Experimentally, unstrained SiO2 (C2/c) has a volume of 12.67 Å³/atom (298 K, diffraction). moganite (SiO2) (+1.5% biaxial strain parallel to (100)) was studied in HSE12s (remark: doubtful), where its average volume per atom equals 13.7 A^3/atom.